Calculated properties

We ran r²SCAN on the Lu-Sc-Fe-Co compound LuScFe3Co [R3m, no. 160] and found that its formation enthalpy is -0.2 eV per atom.
We ran r²SCAN on LaGaO3 (lanthanum gallium oxide) [Cmcm, no. 63] and found that its formation enthalpy is -2.8 eV per atom.
We ran r2SCAN+rVV10 on Nb3Cs2O5F7 [C2/c, no. 15] and found that its formation enthalpy is -3.2 eV per atom.
We ran HSE on RbNbF6 (rubidium hexafluoroniobate(V)) [Fm-3m, no. 225] and found that its formation enthalpy is -3.3 eV per atom.
We ran r²SCAN on the potassium tantalum nitride KTaN2 [P4/nmm, no. 129] and found that its formation enthalpy is -1.0 eV per atom.
We ran r2SCAN+U on the manganese molybdenum oxide Mn3Mo3O8 [C2/m, no. 12] and found that its formation enthalpy is -2.0 eV per atom.
We ran r²SCAN on β-magnesium molybdate and found that its formation enthalpy is -2.5 eV per atom. Experimentally, it has a formation enthalpy of -1400 kJ/mol (298 K, Kubaschewski's thermochemical tables).
When the scandium zinc aluminum oxide Sc6ZnAlO2 [Fm-3m, no. 225] is calculated with GGA-PBE, the formation enthalpy is -1.4 eV per atom.
When the lead bismuth sulfide Pb2Bi2S5 [P-3m1, no. 164] is calculated with r2SCAN+rVV10, the formation enthalpy is -0.5 eV per atom.
We ran r²SCAN on Li4TeO5 [P-1, no. 2] and found that its formation enthalpy is -1.9 eV per atom.
We ran r2SCAN+rVV10 on CsCdAs [P-6m2] and found that its formation enthalpy is -0.5 eV per atom.
When the Ta-V-Co compound Ta2VCo [Amm2, no. 38] is calculated with r²SCAN, the formation enthalpy is -0.1 eV per atom.